{"compound": "ScNi2", "space_group": "Fd-3m", "method": "PET-OMat-S (machine-learned potential)", "arithmetic mean of the Voigt and Reuss shear moduli [GPa]": 64.89, "aggregate Young's modulus Y (VRH) [GPa]": 169.1, "C11 [GPa]": 207.9, "C12 [GPa]": 110.6, "C44 [GPa]": 78.71, "isotropic Poisson ratio (VRH)": 0.303}
{"compound": "cubic Cd3ZnN", "space_group": "Pm-3m", "method": "PET-OMat-S (machine-learned potential)", "arithmetic mean of the Voigt and Reuss shear moduli [GPa]": 10.10, "aggregate Young's modulus Y (VRH) [GPa]": 28.59, "C11 [GPa]": 72.04, "C12 [GPa]": 47.98, "C44 [GPa]": 8.99}
{"compound": "hexagonal Nb4TaC2N3", "space_group": "P-6m2", "method": "PET-OMat-S (machine-learned potential)", "arithmetic mean of the Voigt and Reuss shear moduli [GPa]": 172.6, "aggregate Young's modulus Y (VRH) [GPa]": 433.0, "C11 [GPa]": 514.1, "C12 [GPa]": 167.8, "C13 [GPa]": 152.2, "C33 [GPa]": 688.0}
{"compound": "Ca3SnS", "space_group": "Pm-3m", "method": "PET-OMAD-S (machine-learned potential)", "arithmetic mean of the Voigt and Reuss shear moduli [GPa]": 28.20, "aggregate Young's modulus Y (VRH) [GPa]": 69.00, "C11 [GPa]": 105.1, "C12 [GPa]": 9.82, "C44 [GPa]": 19.57}
{"compound": "TiFe6Si6", "space_group": "P6/mmm", "method": "PET-OMat-S (machine-learned potential)", "arithmetic mean of the Voigt and Reuss shear moduli [GPa]": 89.88, "aggregate Young's modulus Y (VRH) [GPa]": 230.8, "C11 [GPa]": 273.4, "C12 [GPa]": 156.9, "C13 [GPa]": 93.03, "C33 [GPa]": 372.1}
{"compound": "monoclinic W3MoGeSi7", "space_group": "Pm", "method": "PET-OMat-S (machine-learned potential)", "arithmetic mean of the Voigt and Reuss shear moduli [GPa]": 152.4, "aggregate Young's modulus Y (VRH) [GPa]": 366.8, "isotropic Poisson ratio (VRH)": 0.203, "polycrystalline P-wave velocity [km s⁻¹]": 6.686, "speed of sound (shear waves, polycrystal) [km s⁻¹]": 4.081, "Debye temperature derived from elastic moduli [K]": 558.6}
{"compound": "tetragonal PtIn2", "space_group": "I4/mcm", "system": "on the lattice of PtTl2", "method": "PET-OMat-S (machine-learned potential)", "arithmetic mean of the Voigt and Reuss shear moduli [GPa]": 12.95, "aggregate Young's modulus Y (VRH) [GPa]": 35.39, "C11 [GPa]": 70.58, "C12 [GPa]": 26.46, "C13 [GPa]": 25.15, "C33 [GPa]": 109.1}
{"compound": "wurtzite HgS", "system": "started as wurtzite", "method": "Stillinger-Weber (force field)", "arithmetic mean of the Voigt and Reuss shear moduli [GPa]": 24.23, "aggregate Young's modulus Y (VRH) [GPa]": 65.04, "C11 [GPa]": 102.7, "C12 [GPa]": 54.01, "C13 [GPa]": 49.01, "C33 [GPa]": 107.7}
{"compound": "In4BP4As", "space_group": "Imm2", "method": "MACE-MPA-0 (machine-learned potential)", "arithmetic mean of the Voigt and Reuss shear moduli [GPa]": 23.07, "aggregate Young's modulus Y (VRH) [GPa]": 62.61, "isotropic Poisson ratio (VRH)": 0.357, "Vickers hardness predicted by an empirical model [GPa]": 3.484, "polycrystalline P-wave velocity [km s⁻¹]": 4.711, "speed of sound (shear waves, polycrystal) [km s⁻¹]": 2.224}
{"compound": "trigonal In5Ga3Se6S2", "space_group": "P3m1", "method": "PET-MAD-S 1.6+D3(BJ) (machine-learned potential)", "arithmetic mean of the Voigt and Reuss shear moduli [GPa]": 17.39, "aggregate Young's modulus Y (VRH) [GPa]": 44.09, "C11 [GPa]": 81.15, "C12 [GPa]": 26.20, "C13 [GPa]": 11.46, "C33 [GPa]": 42.98}
{"compound": "B2 NiAl", "method": "SevenNet-0 (machine-learned potential)", "arithmetic mean of the Voigt and Reuss shear moduli [GPa]": 35.28, "aggregate Young's modulus Y (VRH) [GPa]": 99.07, "C11 [GPa]": 190.4, "C12 [GPa]": 163.0, "C44 [GPa]": 65.05, "isotropic Poisson ratio (VRH)": 0.404, "observed": "shear modulus 71.5 GPa (B2, 298 K), Young's modulus 188 GPa (B2, polycrystal, 298 K, stoichiometric), C11 204.6 GPa (single crystal), C12 135.4 GPa (single crystal), C44 116.8 GPa (single crystal), Poisson's ratio 0.307"}
{"compound": "tetragonal TiVC2", "space_group": "P4/mmm", "method": "MACE-MPA-0 (machine-learned potential)", "arithmetic mean of the Voigt and Reuss shear moduli [GPa]": 195.4, "aggregate Young's modulus Y (VRH) [GPa]": 485.5, "C11 [GPa]": 570.5, "C12 [GPa]": 240.0, "C13 [GPa]": 133.8, "C33 [GPa]": 671.9}
{"compound": "Al4Te2SeS", "space_group": "P3m1", "method": "PET-OMat-S+D3(BJ) (machine-learned potential)", "arithmetic mean of the Voigt and Reuss shear moduli [GPa]": 15.73, "aggregate Young's modulus Y (VRH) [GPa]": 39.59, "C11 [GPa]": 78.46, "C12 [GPa]": 19.56, "C13 [GPa]": 9.15, "C33 [GPa]": 35.01}
{"compound": "willemite-II Si3N4", "method": "MACE-MPA-0 (machine-learned potential)", "arithmetic mean of the Voigt and Reuss shear moduli [GPa]": 152.8, "aggregate Young's modulus Y (VRH) [GPa]": 383.0, "structural energy difference relative to the P63/m form [meV/atom]": 118.9, "observed": "Si3N4 (phase not stated): shear modulus 123 GPa (isotropic average), Young's modulus 290 GPa (ceramic, 293 K, 97% dense)"}
{"compound": "tetragonal TeMoO6", "space_group": "P4mm", "method": "SevenNet-0 (machine-learned potential)", "arithmetic mean of the Voigt and Reuss shear moduli [GPa]": 89.28, "aggregate Young's modulus Y (VRH) [GPa]": 222.8, "C11 [GPa]": 294.0, "C12 [GPa]": 175.7, "C13 [GPa]": 36.39, "C33 [GPa]": 271.7}
{"compound": "orthorhombic YCuS2O8", "space_group": "Amm2", "method": "MACE-MPA-0 (machine-learned potential)", "remark": "doubtful: it relaxed to a cell whose proportions differ from the given one's by over 8%", "arithmetic mean of the Voigt and Reuss shear moduli [GPa]": 14.63, "aggregate Young's modulus Y (VRH) [GPa]": 38.73, "isotropic Poisson ratio (VRH)": 0.324, "polycrystalline P-wave velocity [km s⁻¹]": 4.207, "speed of sound (shear waves, polycrystal) [km s⁻¹]": 2.148, "Debye temperature derived from elastic moduli [K]": 290.3}